DFT results

Q: What does PBE give for YTaO₄ (No. 115)?
A: The directional harmonic mean hole mass ⟨1/mh*⟩⁻¹ is 1.344 m_e.

Task: estimate the LDA result for ordered Sn₀.₁₂₅Ge₀.₆₂₅Si₀.₂₅ (No. 156) (ordering with P3m1 symmetry, 40% of pairs unlike).
Answer: DOS within ~0.4 eV of EF 0.098 states/eV per atom

Task: estimate the PBEsol result for AgGaOS (Pmm2) (-3.6% biaxial strain in the (010) plane).
Answer: distance from sulfur to the furthest atom in its first coordination sphere 2.478 Å and lattice strain Δd/d0 of the (010) planes 3.714 %

Task: estimate the PET-OMAD-S (machine-learned potential) result for open-framework Si (Si24) (Cmcm).
Answer: transverse wave speed cT in a polycrystalline solid 4.476 km s⁻¹ and ΘD (elastic) 532.6 K
Experimentally, Si (Fd-3m) has a transverse speed of sound of 5.34 km/s. Experimentally, Si (diamond type, Fd-3m) has a Debye temperature of 625 K.

Q: What does PBE give for ordered Sn₀.₅Ge₀.₅Se (No. 123)?
A: The enthalpy of formation is -0.30 eV per atom.

Task: estimate the PBE result for Na₂GeO₃ (No. 36) (+0.75% (001) biaxial strain).
Answer: V/N 14.7 A^3/atom
When unstrained Na2GeO3 (Cmc21) is measured, the volume is 13.78 Å³/atom (diffraction).

Task: estimate the LDA result for ordered W₀.₂₅Mo₀.₇₅S₂ (No. 25) (remark: doubtful).
Answer: electron effective mass m* 0.73 m_e

Q: What does PBEsol give for ordered Ba₀.₅Sr₀.₅Si₂ (No. 119) (-1.5% (001) biaxial strain)?
A: The lattice strain Δd/d0 of the (001) planes is 0.553 %.